First-principles data

crystal & space group & system & theory & remark & result & measured \\
\hline
Co$_7$LiCu$_4$ & Pmm2 & - & PBEsol & - & density of states N(E) averaged over approximately E$_F$ ± 0.4 eV 0.946 states/eV per atom; DOS spin polarization near E$_F$ -57.76 %; largest on-site spin moment 1.607 μ_B & - \\
TaFeN4 & P21212 & - & vdW-DF2 & - & density of states N(E) averaged over approximately E$_F$ ± 0.4 eV 0.505 states/eV per atom & - \\
Sc2YAlO6 & R-3 & - & HSE06 & - & calculated E$_g$^dir 6.241 eV & - \\
Cs$_3$InF$_4$ & R3m & - & EV93 & - & calculated E$_g$^dir 4.003 eV & - \\
anti-NiAs-type NbN & - & under +2.25% shear between [0001] and [1$\bar{1}$00] & r²SCAN-L & - & calculated VBM–CBM gap 0.00 eV & unstrained NbN (Fm-3m): band gap = 0 eV (a metal, no gap) \\
CaLa$_2$IrO$_6$ & R$\bar{3}$ & - & MACE-MPA-0 (machine-learned potential) & - & bulk modulus K 105 GPa & - \\
La$_2$Mo$_2$C$_3$ & C2/m & - & TPSS & doubtful: it includes the strain energy of another functional's geometry & ΔE$_f$ -0.26 eV atom⁻¹ & - \\
half-Heusler URhSb & - & - & LDA & - & net magnetic moment μ 0.67 μB per atom & - \\